{"formula": "ZrTiSnS6", "sg": "R3", "case": "sheet, 1 layer", "xc": "HSE06+D3(BJ)", "calculated minimum direct band gap [eV]": 1.891}
{"formula": "NbRh", "sg": "Pmma, No. 51", "case": "Co substitutional on Rh (site 2 of 2), substituted fraction x = 1/12", "xc": "r2SCAN+rVV10", "remark": "doubtful: it includes the strain energy of another functional's geometry", "substitution energy [eV]": 1.18}
{"formula": "N4SiSnZn2", "sg": "Pmn21, No. 31", "case": "Bi substitutional on Si, substituted fraction x = 1/4", "xc": "r2SCAN meta-GGA", "substitution energy [eV]": 6.83}
{"formula": "CdHg3Se2Te2", "sg": "R3m, No. 160", "case": "(11-20) slab, thickness t = 8.9 Å", "xc": "MACE-MPA-0 (machine-learned potential)", "E_surf [J m⁻²]": 0.11}
{"formula": "MnPd3Pt4", "sg": "I4/mmm, No. 139", "case": "neutral O at an interstitial site, 32-atom supercell", "xc": "HSE06 hybrid DFT", "density of states N(E) averaged over approximately E_F ± 0.4 eV [states/eV per atom]": 0.536, "spin polarization near the Fermi level [%]": -17.30, "total magnetic moment per cell [Bohr magnetons]": 25.01, "maximum site-projected spin moment [Bohr magnetons]": 4.365}
{"formula": "CaMn2NP", "sg": "Cmcm, No. 63", "case": "(100) slab, thickness t = 5.3 Å", "xc": "r2SCAN meta-GGA", "work function [eV]": 3.39}
{"formula": "Al3Zn4", "sg": "P63/m, No. 176", "xc": "MS2", "density of states N(E) averaged over approximately E_F ± 0.4 eV [states/eV per atom]": 0.353}
{"formula": "Ge2La3Ni2", "sg": "Immm, No. 71", "xc": "r2SCAN meta-GGA", "V/N [Å3/atom]": 23.7}
{"formula": "beta1-F6K2U", "case": "(10-10) slab, thickness t = 11.3 Å", "xc": "HSE06 hybrid DFT", "EA [eV]": 1.59}
{"formula": "InNi2Y", "sg": "P63/mmc, No. 194", "case": "neutral Ni-on-In antisite, 32-atom supercell", "xc": "HSE06 hybrid DFT", "density of states N(E) averaged over approximately E_F ± 0.4 eV [states/eV per atom]": 0.463}
{"formula": "Fe3AlGe", "sg": "R-3m", "xc": "HSE06 hybrid DFT", "net spin moment [μ_B/atom]": 1.43}
{"formula": "Ag3Au2Zn6", "case": "(001) slab, approximately 10 Å thick, indexed in the ordered unit cell, with Pt on the outermost Au sites", "xc": "HISS", "work function [eV]": 4.67}
{"formula": "RhTa4V3", "sg": "P4/mmm, No. 123", "case": "W substitutional on Ta, substituted fraction x = 1/16", "xc": "r2SCAN meta-GGA", "a [Å]": 4.436, "unit-cell edge length c [Å]": 6.309, "average distance from the dopant site to its 8 nearest neighbors [Å]": 2.696, "ΔV_atom/V_atom [%]": -0.474}
{"formula": "AlGaLaY", "sg": "I-4m2, No. 119", "xc": "HSEsol", "density of states N(E) averaged over approximately E_F ± 0.4 eV [states/eV per atom]": 0.326}
{"formula": "Ru4Ta5W", "sg": "P4/mmm, No. 123", "xc": "r2SCAN+D3(BJ)", "density of states N(E) averaged over approximately E_F ± 0.2 eV [states/eV per atom]": 0.944}
{"formula": "L21 GaNi2V", "experiment": "volume = 12.23 Å³/atom (diffraction)", "xc": "SevenNet-0 (machine-learned potential)", "V/N [Å3/atom]": 12.2}